{"formula": "Cu2Ga4PdSr", "sg": "R-3m, rhombohedral", "xc": "r²SCAN", "average volume per atom [A^3/atom]": 18}
{"formula": "lanthanum monoxide (LaO)", "sg": "P63/m, hexagonal", "xc": "r²SCAN+rVV10", "average volume per atom [A^3/atom]": 25}
{"formula": "H3K5O14S5", "sg": "C2/m, monoclinic", "xc": "r²SCAN", "average volume per atom [A^3/atom]": 16, "observed": "volume 15.94 Å³/atom (diffraction)"}
{"formula": "Ca2Rh5InAs2", "sg": "P4/mbm", "xc": "r²SCAN", "average volume per atom [A^3/atom]": 17}
{"formula": "Ag2Ba3Ga4", "sg": "C2/m, monoclinic", "xc": "r²SCAN", "average volume per atom [A^3/atom]": 29}
{"formula": "Al2As4Ba3", "sg": "C2/c, monoclinic", "xc": "r²SCAN+rVV10", "average volume per atom [A^3/atom]": 30}
{"formula": "AcBr6Sb", "sg": "C2/m, monoclinic", "xc": "r²SCAN+rVV10", "average volume per atom [A^3/atom]": 36}
{"formula": "MgRuY2", "sg": "P4/mmm, tetragonal", "xc": "r²SCAN", "average volume per atom [A^3/atom]": 24}
{"formula": "Ba2CuF14Fe2Zn", "sg": "C2/c, monoclinic", "xc": "r²SCAN+U", "average volume per atom [A^3/atom]": 13}
{"formula": "C5H4INO", "sg": "P21/c", "xc": "r²SCAN+rVV10", "average volume per atom [A^3/atom]": 13, "observed": "volume 13.63 Å³/atom (295 K, diffraction)"}
{"formula": "CaPdAu2", "sg": "R-3m", "xc": "r²SCAN", "average volume per atom [A^3/atom]": 20}
{"formula": "K3NaNp3Se8", "sg": "R-3m", "xc": "r²SCAN+rVV10", "average volume per atom [A^3/atom]": 31}